Relaxed structures from a DFT study of C on O's site in CeO2 (Fm-3m)

They can include metastable forms and reference structures, such as a clean host or a free molecule. Learned potentials proposed many of the starting structures, and made any amorphous part.

A periodic cell (CCe20O39, charge -2), relaxed in r2SCAN with forces of up to 0.11 eV/Å left:
60
Lattice="-2.7188 5.4377 8.1565 8.1565 5.4377 2.7188 -8.1565 5.4377 -2.7188" pbc="T T T"
C -6.797 6.801 -1.362
Ce 0.013 0.017 0.007
Ce -2.72 2.723 -0.002
Ce -5.451 5.455 -0.014
Ce -2.717 8.16 -0.005
O -1.379 4.097 1.335
O -1.354 6.797 1.343
O -4.083 4.077 1.367
O 1.358 4.136 1.355
O 4.096 4.095 1.379
O -6.796 6.8 1.423
O -4.06 6.821 1.37
O 1.359 6.8 1.356
O 4.073 6.797 1.369
O -4.078 9.526 1.363
O -1.375 9.506 1.372
O 1.359 9.465 1.356
Ce 0.01 2.709 2.703
Ce -2.72 5.441 2.707
Ce 2.712 5.436 2.715
Ce -5.441 8.158 2.717
Ce 0 8.164 2.707
Ce -2.719 10.88 2.711
O -1.366 6.796 4.046
O -1.372 4.086 4.072
O 1.375 4.095 4.09
O -4.078 6.793 4.074
O 1.347 6.802 4.069
O 4.049 6.803 4.082
O 6.73 6.801 4.076
O -9.494 9.504 4.058
O -6.791 9.511 4.074
O -4.078 9.519 4.075
O -1.366 9.511 4.074
O 1.337 9.504 4.093
O -4.079 12.245 4.074
O -1.376 12.216 4.093
Ce -0.001 5.439 5.434
Ce -2.715 8.158 5.433
Ce 2.71 8.159 5.435
Ce -5.437 10.88 5.438
Ce 0 10.877 5.436
Ce -2.711 13.597 5.434
O -1.362 6.8 6.726
O -4.097 6.821 6.778
O 1.373 6.78 6.776
O -6.781 9.505 6.778
O -4.078 9.526 6.788
O -1.375 9.532 6.778
O 1.371 9.524 6.797
O 4.078 9.518 6.794
O -6.729 12.238 6.792
O -4.049 12.24 6.787
O -1.347 12.241 6.8
O 1.366 12.235 6.823
Ce -0.011 8.146 8.166
Ce -2.712 10.874 8.153
Ce 2.719 10.878 8.162
Ce -0.001 13.602 8.161
O 4.082 9.514 9.501

A periodic cell (CCe20O39, atomic moments summing to 1.3 μB), relaxed in r2SCAN:
60
Lattice="-2.7188 5.4377 8.1565 8.1565 5.4377 2.7188 -8.1565 5.4377 -2.7188" pbc="T T T"
C -6.796 6.8 -1.363
O -4.119 6.796 -1.361
Ce -2.696 2.705 -0.009
Ce -5.403 5.363 0.031
Ce -2.743 8.143 0.003
O -6.8 6.804 1.312
O -4.073 4.063 1.365
O -1.375 4.097 1.354
O 1.359 4.124 1.357
O -4.067 6.79 1.374
O -1.357 6.797 1.366
O 1.359 6.8 1.356
O -4.09 9.51 1.356
O -1.384 9.496 1.353
O 1.358 9.476 1.356
Ce 2.719 5.448 2.714
Ce -2.721 5.454 2.725
Ce -5.439 8.164 2.707
Ce 0.002 8.153 2.717
Ce -2.711 10.874 2.715
Ce -0.036 2.798 2.75
O -1.368 4.1 4.08
O 1.355 4.103 4.099
O -4.078 6.805 4.074
O -1.357 6.809 4.101
O 1.369 6.802 4.073
O 4.104 6.79 4.073
O 6.839 6.796 4.073
O -9.515 9.504 4.061
O -6.798 9.528 4.085
O -4.078 9.518 4.075
O -1.359 9.527 4.063
O 1.358 9.503 4.091
O -4.079 12.234 4.075
O -1.377 12.247 4.088
Ce 2.728 8.146 5.436
Ce -2.717 8.163 5.443
Ce -5.446 10.874 5.435
Ce -0.006 10.895 5.41
Ce -2.728 13.585 5.432
Ce 0.005 5.457 5.458
O -4.09 6.79 6.777
O -1.358 6.805 6.836
O 1.376 6.81 6.782
O -6.773 9.496 6.797
O -4.067 9.51 6.794
O -1.355 9.542 6.769
O 1.367 9.538 6.789
O 4.078 9.519 6.794
O -4.104 12.229 6.796
O -1.369 12.24 6.796
O 1.358 12.247 6.767
Ce 0.035 8.236 8.118
Ce 2.721 10.892 8.144
Ce -2.754 16.24 8.119
Ce -2.719 10.885 8.155
Ce -0.002 13.59 8.152
O 1.374 9.534 9.515
O 4.073 9.501 9.504
O 1.356 12.235 9.501

A periodic cell (CCe20O39, charge -1, atomic moments summing to 0.7 μB), relaxed in r2SCAN with forces of up to 0.11 eV/Å left:
60
Lattice="-2.7188 5.4377 8.1565 8.1565 5.4377 2.7188 -8.1565 5.4377 -2.7188" pbc="T T T"
C -6.788 6.79 -1.367
Ce -2.72 2.711 -0.013
Ce -5.413 5.412 -0.017
Ce -2.724 8.15 -0.005
Ce -0.026 10.845 -0.008
O -1.383 4.096 1.339
O 1.351 4.118 1.347
O -6.804 6.802 1.334
O -4.085 4.076 1.353
O 4.09 4.093 1.363
O -4.067 6.809 1.364
O -1.359 6.797 1.353
O 1.356 6.795 1.35
O -4.089 9.521 1.353
O -1.381 9.504 1.362
O 1.353 9.467 1.351
Ce -0.034 2.751 2.711
Ce 2.704 5.439 2.709
Ce -2.726 5.45 2.712
Ce -5.446 8.161 2.698
Ce -0.001 8.158 2.711
Ce -2.73 10.879 2.708
O -1.375 4.091 4.069
O 1.357 4.097 4.085
O -4.082 6.8 4.066
O -1.367 6.801 4.08
O 1.347 6.801 4.068
O 4.054 6.799 4.068
O 6.745 6.798 4.065
O -9.507 9.506 4.054
O -6.796 9.517 4.067
O -4.083 9.518 4.069
O -1.366 9.519 4.064
O 1.344 9.504 4.084
O -4.085 12.242 4.068
O -1.384 12.231 4.082
Ce -0.003 5.445 5.444
Ce -2.717 8.162 5.439
Ce 2.711 8.155 5.426
Ce -5.436 10.878 5.428
Ce -0.005 10.883 5.411
Ce -2.72 13.593 5.428
O -4.101 6.807 6.77
O -1.371 6.807 6.803
O 1.368 6.792 6.775
O -6.785 9.504 6.774
O -4.076 9.519 6.787
O -1.364 9.538 6.767
O 1.365 9.527 6.789
O 4.073 9.521 6.785
O -6.739 12.237 6.788
O -4.056 12.236 6.785
O -1.352 12.242 6.789
O 1.363 12.239 6.776
Ce -2.713 10.877 8.147
Ce 2.718 10.887 8.143
Ce -0.005 13.595 8.145
Ce 0.028 8.185 8.151
O 4.078 9.513 9.502
O 1.348 12.233 9.501

A periodic cell (CCe20O39, charge +2), relaxed in r2SCAN with forces of up to 0.29 eV/Å left:
60
Lattice="-2.7188 5.4377 8.1565 8.1565 5.4377 2.7188 -8.1565 5.4377 -2.7188" pbc="T T T"
O -4.107 6.747 -1.358
C -6.802 6.804 -0.751
Ce -2.663 2.627 -0.037
Ce -5.198 5.16 -0.013
Ce -0.011 5.467 0
Ce -2.746 8.139 0.018
O -6.808 6.785 0.508
O -1.436 4.2 1.318
O 1.398 9.511 1.333
O -4.012 3.961 1.393
O 4.077 4.042 1.378
O 1.339 4.079 1.354
O -4.155 6.767 1.409
O 1.349 6.803 1.37
O -1.39 6.854 1.401
O -4.072 9.505 1.375
O -1.354 9.536 1.36
Ce -0.242 3 2.727
Ce 2.711 5.427 2.714
Ce 0.011 8.168 2.733
Ce -2.685 10.907 2.712
Ce -2.78 5.532 2.756
Ce -5.383 8.256 2.758
O 4.108 6.747 4.034
O 1.321 4.06 4.128
O -1.467 4.208 4.118
O 1.371 6.793 4.081
O 6.861 6.822 4.067
O -4.091 6.856 4.112
O -9.517 9.486 4.069
O -6.779 9.541 4.099
O -4.066 9.545 4.074
O -1.36 9.548 4.077
O 1.384 9.541 4.116
O -4.053 12.251 4.07
O -1.318 12.294 4.117
O -1.35 6.856 4.158
Ce 2.722 8.134 5.45
Ce -5.408 10.881 5.434
Ce 0.013 5.474 5.492
Ce -2.706 8.163 5.475
Ce -0.068 10.817 5.455
Ce -2.744 13.591 5.451
O 1.345 12.247 6.549
O -4.067 6.74 6.788
O 1.378 6.819 6.803
O -6.689 9.382 6.754
O -4.029 9.49 6.791
O -1.334 9.509 6.787
O 1.324 9.518 6.825
O 4.023 9.545 6.806
O -4.1 12.224 6.809
O -1.378 12.204 6.813
O -1.346 6.781 6.974
Ce 2.705 10.854 8.132
Ce -0.005 13.552 8.101
Ce -2.751 16.229 8.127
Ce 0.047 8.193 8.158
O 1.347 12.172 9.418
O 4.071 9.489 9.524

A periodic cell (CCe20O39, charge +2, atomic moments summing to 1.6 μB), relaxed in r2SCAN with forces of up to 0.23 eV/Å left:
60
Lattice="-2.7188 5.4377 8.1565 8.1565 5.4377 2.7188 -8.1565 5.4377 -2.7188" pbc="T T T"
O -4.089 6.708 -1.347
C -6.807 6.788 -0.855
Ce -2.66 2.619 -0.041
Ce -5.159 5.127 -0.005
Ce -0.016 5.463 0.004
Ce -2.745 8.143 0.021
O -6.823 6.775 0.399
O -1.443 4.206 1.335
O 1.433 9.503 1.347
O -4.008 3.957 1.399
O 4.075 4.045 1.398
O 1.305 4.074 1.368
O -4.177 6.752 1.407
O 1.344 6.799 1.368
O -1.401 6.861 1.407
O -4.082 9.502 1.383
O -1.36 9.535 1.378
Ce -0.279 3.034 2.738
Ce 2.703 5.424 2.716
Ce 0.013 8.171 2.732
Ce -2.683 10.904 2.713
Ce -2.789 5.545 2.765
Ce -5.38 8.258 2.767
O 4.104 6.737 4.035
O 1.298 4.041 4.129
O -1.469 4.222 4.125
O 1.369 6.793 4.081
O -4.091 6.859 4.109
O 6.843 6.859 4.078
O -9.502 9.475 4.067
O -6.773 9.541 4.099
O -4.056 9.551 4.078
O -1.35 9.556 4.083
O 1.406 9.553 4.111
O -4.038 12.252 4.073
O -1.303 12.321 4.117
O -1.35 6.867 4.151
Ce -5.403 10.881 5.436
Ce 0.011 5.486 5.503
Ce 2.722 8.133 5.457
Ce -2.707 8.162 5.482
Ce -0.065 10.815 5.461
Ce -2.744 13.6 5.465
O 1.344 12.249 6.543
O -4.081 6.748 6.787
O 1.397 6.809 6.798
O -6.685 9.374 6.756
O -4.027 9.491 6.798
O -1.343 9.521 6.785
O 1.333 9.523 6.824
O 4.026 9.547 6.807
O -4.093 12.226 6.813
O -1.376 12.203 6.815
O -1.343 6.783 6.949
Ce 2.711 10.85 8.136
Ce -0.005 13.554 8.103
Ce -2.747 16.236 8.137
Ce 0.048 8.182 8.168
O 1.341 12.163 9.419
O 4.061 9.479 9.525

A periodic cell (CCe20O39, charge +1, atomic moments summing to 0.8 μB), relaxed in r2SCAN with forces of up to 0.51 eV/Å left:
60
Lattice="-2.7188 5.4377 8.1565 8.1565 5.4377 2.7188 -8.1565 5.4377 -2.7188" pbc="T T T"
C -6.799 6.798 -0.866
Ce -2.678 2.635 -0.037
Ce -5.205 5.179 -0.025
Ce -0.01 5.463 0.007
Ce -2.733 8.149 0.02
Ce -0.012 10.819 0.004
O -6.816 6.778 0.422
O -1.443 4.196 1.32
O 1.412 9.474 1.347
O -4.02 3.972 1.394
O 1.327 4.113 1.361
O 4.085 4.054 1.407
O -4.157 6.774 1.411
O 1.346 6.803 1.371
O -1.392 6.853 1.402
O -4.073 9.513 1.386
O -1.359 9.531 1.384
Ce -0.233 2.981 2.711
Ce 2.698 5.426 2.717
Ce 0.013 8.171 2.732
Ce -2.689 10.903 2.717
Ce -2.783 5.529 2.756
Ce -5.385 8.248 2.755
O 4.077 6.749 4.04
O 1.323 4.05 4.13
O -1.462 4.199 4.11
O -1.353 6.849 4.146
O 1.357 6.794 4.085
O 6.791 6.837 4.08
O -4.091 6.852 4.113
O -9.498 9.476 4.063
O -6.77 9.535 4.1
O -4.063 9.542 4.077
O -1.361 9.54 4.088
O 1.382 9.545 4.125
O -4.049 12.253 4.07
O -1.316 12.29 4.126
Ce -5.399 10.884 5.441
Ce 0.009 5.467 5.493
Ce 2.715 8.141 5.454
Ce -2.707 8.153 5.483
Ce -0.066 10.809 5.458
Ce -2.735 13.599 5.457
O 1.346 12.244 6.543
O -6.692 9.388 6.749
O -4.082 6.759 6.79
O 1.391 6.799 6.796
O -4.033 9.498 6.793
O -1.349 9.518 6.787
O 1.332 9.518 6.833
O 4.028 9.544 6.809
O -6.756 12.172 6.809
O -4.068 12.234 6.811
O -1.365 12.205 6.82
O -1.343 6.782 6.933
Ce 2.709 10.854 8.139
Ce -0.005 13.561 8.109
Ce 0.036 8.169 8.194
O 1.34 12.172 9.421
O 4.07 9.49 9.523

A periodic cell (CCe20O39, charge +4), relaxed in r2SCAN with forces of up to 0.25 eV/Å left:
60
Lattice="-2.7188 5.4377 8.1565 8.1565 5.4377 2.7188 -8.1565 5.4377 -2.7188" pbc="T T T"
O -4.086 4.099 -1.342
O -4.253 6.844 -1.326
Ce -2.726 2.756 -0.081
Ce -0.001 5.452 0.015
Ce -2.825 8.036 0.045
Ce -5.421 5.372 0.056
C 0.814 1.722 0.724
O -0.382 1.401 1.114
O -6.795 6.842 1.223
O -4.096 4.042 1.319
O 1.352 6.899 1.337
O -1.46 9.463 1.343
O 1.303 9.62 1.336
O -1.363 4.011 1.373
O 1.427 4.244 1.427
O 4.137 4.179 1.406
O -4.089 6.72 1.386
O -4.12 9.458 1.395
O -1.357 6.762 1.468
Ce -2.708 5.415 2.748
Ce 2.792 5.525 2.725
Ce -5.441 8.137 2.729
Ce 0.011 8.142 2.767
Ce -2.798 10.771 2.776
Ce 0.066 2.947 2.864
O -1.394 12.25 3.916
O -9.536 9.472 3.993
O -1.314 4.127 4.094
O -4.059 6.82 4.071
O 1.454 6.827 4.073
O 4.34 6.772 4.054
O -4.095 9.504 4.113
O -1.403 9.51 4.072
O 1.343 9.522 4.079
O -6.807 9.551 4.114
O -4.144 12.184 4.072
O 1.391 4.167 4.164
O -1.312 6.823 4.343
Ce -2.728 13.481 5.317
Ce -2.775 8.187 5.444
Ce 2.741 8.171 5.434
Ce -0.025 10.889 5.38
Ce 0.09 5.448 5.463
Ce -5.496 10.892 5.466
O 4.127 9.493 6.732
O -1.399 12.19 6.722
O 1.328 12.27 6.728
O -4.076 6.65 6.777
O 1.274 6.873 6.801
O -4.082 9.46 6.799
O -1.328 9.464 6.792
O 1.419 9.602 6.771
O -4.157 12.127 6.851
O -1.53 6.801 7.684
Ce -2.927 15.784 7.95
Ce 2.741 10.927 8.095
Ce -0.013 13.591 8.132
Ce 0.175 8.418 8.19
O 3.974 9.274 9.367
O 1.36 12.309 9.462

A periodic cell (CCe20O39, charge +3, atomic moments summing to 0.8 μB), relaxed in r2SCAN with forces of up to 0.27 eV/Å left:
60
Lattice="-2.7188 5.4377 8.1565 8.1565 5.4377 2.7188 -8.1565 5.4377 -2.7188" pbc="T T T"
O -4.161 6.72 -1.356
C -6.809 6.795 -0.753
Ce -2.638 2.603 -0.043
Ce -5.145 5.1 0.004
Ce -0.022 5.463 0.003
Ce -2.759 8.131 0.02
O -6.817 6.778 0.464
O -1.446 4.213 1.335
O -1.352 9.542 1.349
O 1.419 9.547 1.34
O -3.988 3.945 1.398
O 1.319 4.034 1.365
O 4.066 4.032 1.369
O -4.19 6.746 1.406
O 1.343 6.801 1.364
O -1.405 6.866 1.408
O -4.082 9.494 1.372
Ce -0.292 3.061 2.75
Ce 2.71 5.427 2.714
Ce 0.015 8.17 2.735
Ce -2.678 10.902 2.71
Ce -2.793 5.563 2.772
Ce -5.387 8.27 2.778
O 4.139 6.732 4.027
O 1.291 4.046 4.127
O -1.482 4.231 4.132
O 1.384 6.791 4.087
O 6.923 6.84 4.071
O -4.093 6.873 4.117
O -9.523 9.473 4.066
O -6.782 9.555 4.107
O -4.056 9.551 4.077
O -1.344 9.566 4.072
O 1.416 9.556 4.105
O -4.042 12.247 4.07
O -1.301 12.328 4.11
O -1.342 6.874 4.16
Ce 2.738 8.129 5.45
Ce -5.399 10.872 5.435
Ce 0.011 5.489 5.504
Ce -2.695 8.174 5.477
Ce -0.064 10.823 5.457
Ce -2.764 13.591 5.454
O 1.333 12.256 6.552
O -4.066 6.724 6.779
O 1.394 6.827 6.809
O -6.674 9.365 6.764
O -4.02 9.479 6.801
O -1.325 9.522 6.788
O 1.321 9.516 6.815
O 4.018 9.551 6.801
O -4.123 12.216 6.815
O -1.393 12.201 6.809
O -1.342 6.781 6.976
Ce 0.052 8.2 8.128
Ce 2.699 10.853 8.118
Ce -0.005 13.551 8.101
Ce -2.755 16.209 8.094
O 1.346 12.16 9.417
O 4.055 9.482 9.522

A periodic cell (CCe20O39, charge +6), relaxed in r2SCAN:
60
Lattice="-2.7188 5.4377 8.1565 8.1565 5.4377 2.7188 -8.1565 5.4377 -2.7188" pbc="T T T"
O -4.962 7.046 -1.067
C -6.002 7.59 -0.522
Ce -2.605 2.646 -0.059
Ce -5.283 4.986 0.12
Ce -2.736 8.23 0.067
O -6.576 7.022 0.486
O -1.286 4.194 1.345
O -4.128 9.479 1.322
O -3.942 3.922 1.416
O 1.339 6.575 1.365
O -4.105 6.708 1.4
O -1.387 6.897 1.364
O -1.372 9.542 1.366
O 1.399 9.49 1.37
O 1.631 3.201 1.657
Ce 2.779 5.499 2.749
Ce 0.001 8.128 2.748
Ce -5.414 8.205 2.732
Ce -2.665 10.855 2.708
Ce -2.775 5.549 2.757
Ce -0.41 2.919 2.865
O 4.192 6.72 4.027
O -4.048 9.492 4.022
O 1.229 4.111 4.107
O -4.11 6.842 4.102
O -1.328 6.835 4.124
O 1.443 6.833 4.1
O 6.986 6.837 4.084
O -9.517 9.515 4.096
O -6.769 9.49 4.084
O -1.346 9.527 4.112
O 1.375 9.562 4.095
O -3.999 12.191 4.061
O -1.316 12.273 4.129
O -1.525 4.183 4.17
Ce -5.346 10.752 5.332
Ce -2.705 8.135 5.445
Ce -0.112 10.874 5.445
Ce 0.021 5.438 5.469
Ce 2.827 8.079 5.459
Ce -2.828 13.623 5.49
O 1.274 12.26 6.557
O -4.03 9.486 6.746
O 1.393 9.572 6.666
O -4.045 6.747 6.792
O -6.707 9.549 6.788
O 4.02 9.512 6.833
O -4.373 12.227 6.803
O -1.512 12.273 6.809
O -1.315 6.819 6.935
O 1.456 6.785 6.871
O -1.347 9.605 6.869
Ce 0.149 8.296 7.787
Ce 2.705 10.898 8.128
Ce -2.869 11.003 8.089
Ce -0.02 13.566 8.097
Ce -2.753 16.224 8.097
O 1.372 9.561 9.414
O 1.359 12.291 9.449
O 4.071 9.511 9.567

A periodic cell (CCe20O39, charge +5, atomic moments summing to 0.7 μB), relaxed in r2SCAN with forces of up to 0.21 eV/Å left:
60
Lattice="-2.7188 5.4377 8.1565 8.1565 5.4377 2.7188 -8.1565 5.4377 -2.7188" pbc="T T T"
O -4.08 4.097 -1.339
O -4.291 6.849 -1.329
Ce -2.736 2.766 -0.075
Ce -0.007 5.431 0.01
Ce -5.412 5.348 0.07
Ce -2.831 8.03 0.058
C 0.718 1.808 0.589
O -0.393 1.494 1.086
O -6.809 6.839 1.197
O -4.093 4.04 1.327
O 1.366 6.79 1.342
O -1.466 9.481 1.35
O 1.303 9.578 1.34
O -1.374 4.025 1.411
O 1.405 4.024 1.39
O 4.149 4.195 1.396
O -4.095 6.714 1.39
O -4.132 9.455 1.388
O -1.353 6.776 1.46
Ce -2.707 5.424 2.749
Ce 2.794 5.496 2.724
Ce -5.445 8.141 2.728
Ce 0.013 8.126 2.777
Ce -2.819 10.759 2.789
Ce 0.006 2.961 2.953
O -1.409 12.261 3.916
O 4.336 6.757 4.049
O -9.532 9.492 4.02
O -1.335 4.142 4.144
O -4.05 6.828 4.072
O 1.474 6.819 4.066
O -4.109 9.501 4.119
O -1.4 9.519 4.065
O 1.342 9.511 4.079
O -6.813 9.554 4.113
O -4.15 12.181 4.079
O 1.379 4.175 4.16
O -1.292 6.833 4.343
Ce -2.758 13.477 5.345
Ce -2.764 8.208 5.42
Ce 2.768 8.167 5.417
Ce -0.023 10.894 5.377
Ce 0.104 5.458 5.47
Ce -5.501 10.878 5.467
O 4.135 9.495 6.745
O -1.411 12.203 6.73
O 1.332 12.279 6.724
O -4.049 6.654 6.794
O 1.28 6.887 6.796
O -4.063 9.453 6.815
O -1.288 9.48 6.771
O 1.464 9.625 6.751
O -4.178 12.116 6.856
O -1.534 6.882 7.633
Ce -2.917 15.757 7.978
Ce 0.274 8.447 8.136
Ce 2.772 10.957 8.105
Ce 0.002 13.572 8.134
O 3.975 9.275 9.396
O 1.37 12.308 9.474

A periodic cell (CCe39O77, charge -2), relaxed in r2SCAN:
117
Lattice="-8.1565 5.4377 8.1565 -8.1565 -8.1565 5.4377 8.1565 5.4377 8.1565" pbc="T T T"
O -1.38 -1.379 1.378
Ce -2.715 0.002 2.718
O -4.072 -4.073 4.074
O -4.085 -1.358 4.083
O -1.37 -1.371 4.086
O -1.381 1.339 4.099
O -4.087 1.364 4.078
O 1.36 1.357 4.15
Ce -2.721 -2.721 5.439
Ce -5.439 0.005 5.441
Ce 0.002 0.002 5.43
Ce -2.717 2.718 5.436
Ce 2.717 2.715 5.434
Ce -8.142 -8.141 5.452
Ce -5.452 -5.452 5.453
C -6.796 -6.797 6.797
O -4.059 -4.059 6.818
O -6.798 -4.007 6.8
O -4.078 -1.351 6.796
O -1.361 -1.36 6.8
O -6.797 -1.331 6.8
O -6.8 1.364 6.796
O -4.077 1.358 6.797
O -1.359 1.361 6.806
O 1.359 1.358 6.826
O -6.778 4.065 6.776
O -4.068 4.071 6.786
O -1.353 4.074 6.799
O 1.358 4.074 6.809
O 4.078 4.078 6.806
Ce -8.142 -5.453 8.142
Ce -5.44 -2.727 8.155
Ce -8.157 0 8.157
Ce -2.719 0 8.157
Ce -5.44 2.727 8.159
Ce 0.001 2.716 8.162
Ce -2.723 5.439 8.159
Ce 2.718 5.435 8.16
O -9.522 -4.074 9.522
O -6.778 -4.065 9.539
O -4.068 -4.071 9.527
O -9.517 -1.365 9.517
O -6.8 -1.364 9.517
O -4.077 -1.357 9.518
O -1.359 -1.361 9.507
O -9.518 1.35 9.513
O -6.798 1.331 9.515
O -4.078 1.351 9.517
O -1.362 1.36 9.514
O 1.363 1.361 9.521
O -6.798 4.007 9.513
O -4.059 4.059 9.496
O -1.351 4.079 9.521
O 1.359 4.079 9.524
O 4.069 4.077 9.518
Ce -8.154 -2.727 10.872
Ce -2.717 -2.718 10.877
Ce -10.878 -0.006 10.878
Ce -5.439 -0.005 10.873
Ce 0.002 -0.001 10.884
Ce -8.155 2.723 10.872
Ce -2.721 2.721 10.875
Ce 2.715 2.716 10.884
Ce 0 5.441 10.879
Ce -5.452 5.452 10.86
O -12.215 -1.378 12.215
O -9.507 -1.361 12.233
O -6.797 -1.367 12.236
O -4.087 -1.365 12.236
O -1.38 -1.339 12.216
O -6.795 1.347 12.23
O -9.517 1.351 12.234
O -4.085 1.358 12.231
O -1.37 1.371 12.227
O 1.339 1.382 12.222
O -6.818 4.056 12.248
O -4.073 4.073 12.239
O -1.361 4.087 12.236
O 1.361 4.091 12.239
O -1.35 6.799 12.236
O 1.36 6.805 12.235
O -4.058 6.817 12.256
Ce -8.156 -0.003 13.591
Ce -2.715 -0.002 13.596
Ce -5.441 2.723 13.586
Ce 0.001 2.715 13.598
Ce -2.721 5.444 13.592
Ce 0.003 8.165 13.598
O -9.507 1.359 14.948
O -6.798 1.36 14.947
O -1.381 1.38 14.935
O -6.794 4.078 14.948
O -4.078 4.078 14.949
O -1.365 9.512 14.947
O -12.162 -1.359 14.953
O -9.488 -1.359 14.954
O -6.797 -1.359 14.953
O -4.106 -1.359 14.954
O -1.431 -1.359 14.954
O -4.087 1.361 14.952
O -1.361 4.088 14.956
O -4.077 6.795 14.963
O -1.36 6.803 14.953
Ce -10.88 -0.001 16.312
Ce -5.438 0.003 16.311
Ce -8.155 2.721 16.308
Ce -2.717 2.716 16.307
Ce -5.439 5.438 16.313
Ce -2.717 8.159 16.319
O -6.798 4.08 17.644
O -9.51 1.364 17.671
O -6.799 1.364 17.66
O -4.078 1.361 17.665
O -4.077 4.081 17.663
O -4.079 6.798 17.678
Ce -5.439 2.723 19.036
O -6.797 4.081 20.32

A periodic cell (CCe39O77, atomic moments summing to 1.3 μB), relaxed in r2SCAN:
117
Lattice="-8.1565 5.4377 8.1565 -8.1565 -8.1565 5.4377 8.1565 5.4377 8.1565" pbc="T T T"
O -1.375 -1.379 1.356
Ce -2.71 0.007 2.718
O 1.359 1.361 4.044
O -4.066 -4.06 4.067
O -1.349 -1.351 4.073
O -4.071 -1.348 4.074
O -4.084 1.366 4.079
O -1.377 1.37 4.098
Ce -5.396 -5.363 5.396
Ce -2.704 -2.704 5.436
Ce -5.435 0.004 5.434
Ce 0.005 0.007 5.43
Ce -2.728 2.719 5.448
Ce 2.717 2.716 5.427
C -6.796 -6.796 6.797
O -4.061 -4.057 6.788
O -6.797 -4.032 6.794
O -4.072 -1.351 6.792
O -1.355 -1.353 6.791
O -6.795 -1.34 6.795
O -6.797 1.358 6.794
O -4.08 1.364 6.802
O -1.36 1.361 6.804
O 1.358 1.361 6.777
O -6.805 4.06 6.782
O -4.086 4.082 6.806
O -1.366 4.083 6.804
O 1.357 4.077 6.802
O 4.072 4.073 6.79
Ce -5.441 -2.708 8.15
Ce -8.198 -5.363 8.196
Ce -8.156 0 8.157
Ce -2.716 0 8.157
Ce -5.442 2.708 8.161
Ce -0.001 2.72 8.153
Ce -2.728 5.441 8.159
Ce 2.721 5.437 8.154
O -9.529 -4.063 9.526
O -6.803 -4.06 9.529
O -4.085 -4.082 9.505
O -9.517 -1.358 9.518
O -6.796 -1.357 9.517
O -4.08 -1.364 9.512
O -1.36 -1.363 9.507
O -6.795 1.34 9.518
O -4.074 1.35 9.519
O -9.516 1.352 9.515
O -1.355 1.354 9.522
O 1.358 1.361 9.503
O -6.797 4.033 9.518
O -4.063 4.057 9.523
O -1.353 4.075 9.517
O 1.359 4.081 9.514
O 4.071 4.081 9.511
Ce -8.153 -2.709 10.889
Ce -2.728 -2.719 10.865
Ce -10.866 -0.003 10.868
Ce -5.434 -0.004 10.878
Ce 0.003 -0.007 10.883
Ce -8.151 2.708 10.874
Ce -2.705 2.705 10.875
Ce 2.717 2.733 10.862
Ce -5.397 5.364 10.917
Ce -0.003 5.437 10.871
O -12.217 -1.35 12.217
O -9.507 -1.358 12.238
O -6.797 -1.361 12.24
O -4.082 -1.367 12.234
O -1.377 -1.37 12.216
O -6.791 1.35 12.239
O -4.071 1.348 12.24
O -9.508 1.363 12.234
O -1.35 1.351 12.238
O 1.365 1.38 12.217
O -4.068 4.059 12.245
O -1.353 4.075 12.236
O 1.363 4.088 12.232
O -1.353 6.795 12.229
O 1.358 6.798 12.23
O -6.79 4.058 12.255
O -4.06 6.788 12.251
Ce -8.159 0 13.598
Ce -2.71 -0.007 13.595
Ce -5.439 2.704 13.608
Ce 0.002 2.73 13.597
Ce -2.711 5.441 13.601
Ce 0.002 8.146 13.58
O -9.509 1.363 14.95
O -1.371 9.499 14.942
O -12.266 -1.36 14.953
O -9.532 -1.359 14.954
O -6.798 -1.36 14.953
O -4.063 -1.359 14.954
O -1.327 -1.36 14.953
O -6.798 1.357 14.957
O -4.085 1.357 14.959
O -1.378 1.379 14.959
O -6.798 4.076 14.965
O -4.083 4.079 14.958
O -1.361 4.085 14.955
O -4.082 6.794 14.96
O -1.361 6.795 14.953
Ce -10.884 -0.002 16.308
Ce -5.436 0 16.315
Ce -8.157 2.718 16.317
Ce -2.733 2.731 16.312
Ce -5.447 5.438 16.313
Ce -2.732 8.145 16.315
Ce -0.041 10.801 16.272
O -9.523 1.355 17.666
O -6.8 1.359 17.667
O -4.085 1.365 17.68
O -6.799 4.078 17.693
O -4.083 4.081 17.667
O -4.082 6.797 17.67
Ce -5.441 2.721 19.042
O -6.796 4.079 20.424
